Computed values

1. C6H3I2NSe3 (space group P-1), +1.5% uniaxial strain along [010]: LDA calculated minimum direct band gap 0.505 eV
2. Hg3S6Se2Zn5 (space group P3m1): EV93 calculated minimum direct band gap 0.435 eV
3. S8SnTi2Zr (space group P2/m), on the lattice of Hf2ZrSnS8: HSE06 calculated minimum direct band gap 1.142 eV
4. HgN6 (space group P2_1/c), +0.75% biaxial strain in the (100) plane: HSE06+D3(BJ) calculated minimum direct band gap 3.713 eV
5. RbH2I (space group Pmmn): DSH calculated minimum direct band gap 7.348 eV
6. Ag6NbS8Sb (space group P-4m2): r2SCAN calculated minimum direct band gap 1.754 eV
7. C2N2S3 (space group Pnma): optPBE-vdW calculated minimum direct band gap 2.513 eV
8. Pb2SSnTe2 (space group I4/mmm), at 1.5 GPa: mBJ calculated minimum direct band gap 0.517 eV
9. AuF6Ta (space group P4_2/mcm): HSE06 calculated minimum direct band gap 3.724 eV
10. C4H4N8O2 (space group P2_1/c), at 3 GPa: HSE06+D3(BJ) calculated minimum direct band gap 3.489 eV
11. triclinic BiNbO4, +1% biaxial strain in the (010) plane, other dimensions held: HSE06 calculated minimum direct band gap 3.924 eV [measured: unstrained BiNbO4 (P-1): band gap 3.36 eV (powder, diffuse reflectance)]
12. LiLaNiSi (space group F-43m): r2SCAN calculated minimum direct band gap 0.931 eV
13. C14H12N2S4 (space group P-1): LDA calculated minimum direct band gap 0.597 eV
14. C4H8N10S8 (space group P-1): rVV10 calculated minimum direct band gap 1.059 eV
15. AlAs5In4 (space group Cm), +1.5% biaxial strain in the (100) plane: HSE06 calculated minimum direct band gap 0.633 eV, E_strain 4.443 meV atom⁻¹, average in-plane normal stress (+ tensile, − compressive) 1.738 GPa
16. PbSe6Zn5 (space group P3m1), on the lattice of PbZn5S6: HSE06@PBE calculated minimum direct band gap 1.662 eV